First-principles data

AgTaO3 (Pm-3m) by mBJ+SOC → computed band gap 2.56 eV
monoclinic C4H7BrINS2 (Cc, no. 9), -4.5% strain applied along the [100] axis by HSE06+D3 → longest distance from S to its first shell of neighbours 1.809 Å
rhombohedral SnB2VO6 (R-3, no. 148) by r²SCAN → density 4.397 g/cm³, mean distance to the nearest neighbour 1.545 Å, lattice constant a 4.878 Å, lattice constant c 15.79 Å, mean distance from the V site to its 6 nearest neighbours 1.934 Å
monoclinic Cu2SiSe3 (Cc, no. 9), ε_biax = +0.75% in the (010) plane by r²SCAN → hole mass (harmonic mean over directions) 0.303 m_e, energy relative to the unstrained cell 0.862 meV/atom, mean in-plane stress, positive in tension 0.974 GPa
ZrB12 (Fm-3m), +1.2% biaxial strain in the (111) plane by r²SCAN (remark: without LO-TO splitting) → highest zone-center phonon 1072 cm-1 [experimental value: unstrained ZrB12 (Fm-3m): highest zone-centre phonon = 1090 cm⁻¹ (single crystal, polarised Raman scattering)]
monoclinic Hf3O5 (C2/c, no. 15) by GGA-PBEsol → volume 12.5 Å³/atom
Cs2NaZnF6 (Fm-3m), +0.5% biaxial strain in the (111) plane by DFT-LDA → computed band gap 0.00 eV
Ni6Zn2N (P4/mmm) by SevenNet-0 (machine-learned potential) → lowest optical phonon at the zone centre (negative if imaginary) 107.5 cm⁻¹
triclinic C52H32N6 (P-1, no. 2), P = 1.5 GPa by HSE06+D3 → lattice constant a 7.949 Å, lattice constant b 8.393 Å, lattice constant c 14.38 Å, density 1.461 g/cm³, mean distance to the nearest neighbour 1.161 Å, shortest distance from C to its first shell of neighbours 1.076 Å [experimental value: C52H32N6 (P-1): a = 8.654, b = 8.868, c = 14.316 Å (single crystal, 295 K, single-crystal X-ray diffraction, on the paper's own axes)]
orthorhombic TaV3Ni4 (Pmm2, no. 25) by MS0 → density of states within about 0.2 eV of the Fermi level 0.689 states/eV per atom
tetragonal Cd2OTe (I-42d, no. 122), ε_biax = +1.5% in the (100) plane by GGA-PBEsol → volume 23.6 Å³/atom
monoclinic Cu2SnTe3 (P2_1/m, no. 11) by rev-vdW-DF2 → density of states within about 0.4 eV of the Fermi level 0.484 states/eV per atom
rhombohedral sodium indate (R-3m, no. 166), -1.6% strain applied along the [1-100] axis by HSE → volume 12.4 Å³/atom
trigonal Sr2CdZnO2S2 (P3m1, no. 156) by r2SCAN+rVV10 → computed band gap 2.59 eV
orthorhombic CoRhNiAg (Cmm2, no. 35), at the lattice parameters of RuRhNiAg by GGA-PBEsol → density of states within about 0.2 eV of the Fermi level 1.390 states/eV per atom, mean Fermi velocity 2.357 10⁵ m/s, spin polarisation near the Fermi level -60.15 %, largest spin moment on one atom 1.905 μB
monoclinic Ta2TiO6 (C2/m, no. 12), C2/m ordered phase, 33% dissimilar pairs by GGA-PBEsol → magnetic moment 0.04 μB/atom